[mBJ] 2H-AgAlO2, ε_[1-100] = +0.75%, uniaxial: computed E_gap = 2.28 eV; vs experiment: unstrained AgAlO2 (Pna21): band gap 2.95 eV (powder)
[DFT (LDA)] Cs2SrCaCl6 (Fm-3m, No. 225): computed E_gap = 5.09 eV
[B3LYP] coesite (SiO2) (C2/c), +1% biaxial strain in the (010) plane, other dimensions held: computed E_gap = 7.92 eV; vs experiment: unstrained SiO2 (quartz, P3121): band gap 9.0 eV (approximate)
[mBEEF] BaLaAu2Zn2 (P-3m1): computed E_gap = 0.00 eV
[DFT-HSE06] AlCu (P6/mmm, No. 191): computed E_gap = 0.00 eV; vs experiment: AlCu (C2/m): band gap 0 eV (metallic, no gap)
[revTPSS] SnB2TiO6 (R-3, No. 148): computed E_gap = 1.90 eV
[AM05] Cu2InAlS4 (I-42m, No. 121), ε_[001] = -4.5%, uniaxial: computed E_gap = 0.57 eV
[AM05] HfZr3Ir4As4 (P-43m, No. 215): computed E_gap = 0.34 eV
[DFT (LDA)] KCuS (P63/mmc): computed E_gap = 0.83 eV
[TASK] CsNaMoCl6 (P312, No. 149), (0001) biaxial strain, ε = -1.2% (remark: doubtful: the run may have ended in a false, metastable or unconverged electronic or spin state): computed E_gap = 0.00 eV
[DFT-r2SCAN] Y3ZrN4 (Cmmm): computed E_gap = 0.00 eV
[DFT-HSE06] Ba2LaTaO6 (R-3, No. 148): computed E_gap = 5.16 eV
[PBEsol+D3(BJ)] SnP3 (Pmm2, No. 25): computed E_gap = 0.00 eV
[DFT-HSE06] Mg2Hg2ZnS5 (R3m): computed E_gap = 1.80 eV
[DFT-PBEsol] Sb2GaP3 (R3, No. 146): computed E_gap = 0.00 eV
[DFT-HSE06] ScAlN2 (Pmmn, No. 59): computed E_gap = 1.96 eV